According to DFT-PBEsol, SrCaAuP (F-43m) (remark: doubtful) has a static dielectric constant κ of 53.1. According to DFT-PBEsol, ordered CuAlSe<sub>0.5</sub>S<sub>0.5</sub>Te (C2) (-1.5% uniaxial strain along [010]) (remark: doubtful) has a static dielectric constant κ of 11.1. At the DFT-r2SCAN level, F1 Na2 O2 Rh1 (P-3m1) shows a static dielectric constant κ of 7.6. At the DFT-PBEsol level, In2 O7 Si2 (C2/m) (-1.6% uniaxial strain along [010]) shows a static dielectric constant κ of 9.5. According to DFT-r2SCAN, CsAuClF2 (C2/m) has a static dielectric constant κ of 4.8. At the DFT-r2SCAN level, Ca3 F2 Sn1 (Cmcm) (-0.8% biaxial strain in the (001) plane) (remark: doubtful) shows a static dielectric constant κ of 21.4. At the DFT-r2SCAN level, gahnite (ZnAl<sub>2</sub>O<sub>4</sub>) (-2.25% uniaxial strain along [111]) shows a static dielectric constant κ of 8.4. Experimentally, unstrained ZnAl2O4 (Fd-3m) has a static permittivity of 8.6 (microwave dielectric measurement). According to DFT-PBEsol, Ca1 Mg5 Sb4 (P-3m1) (remark: doubtful) has a static dielectric constant κ of 22.1. At the SOGGA level, Ba2 Br1 C1 I1 N2 (Cm) (at 1.5 GPa) shows a static dielectric constant κ of 8.6. At the DFT-PBEsol level, GaSiCN (P3m1) (on the lattice of AlSiCN) shows a static dielectric constant κ of 10.1. At the DFT-r2SCAN level, TiO<sub>2</sub>(B) (+1.5% uniaxial strain along [001], other dimensions held) shows a static dielectric constant κ of 30.7. Measurements on unstrained TiO2 (rutile, P42/mnm) find a static permittivity of 85 (ceramic, 99.5% TiO2). According to DFT-PBEsol, Mg2 O8 Zr3 (C2/m) has a static dielectric constant κ of 19.1. According to DFT-PBEsol, Cl2 Mg1 (I-42d) has a static dielectric constant κ of 4.0. At the DFT-PBEsol level, F6 Lu1 Rh1 (R-3) shows a static dielectric constant κ of 5.7. At the DFT-r2SCAN level, ordered Cd<sub>0.25</sub>Zn<sub>0.75</sub>Te (P-4m2) shows a static dielectric constant κ of 10.7. According to DFT-PBEsol, Be4 C3 N8 Si1 (C2) has a static dielectric constant κ of 7.9.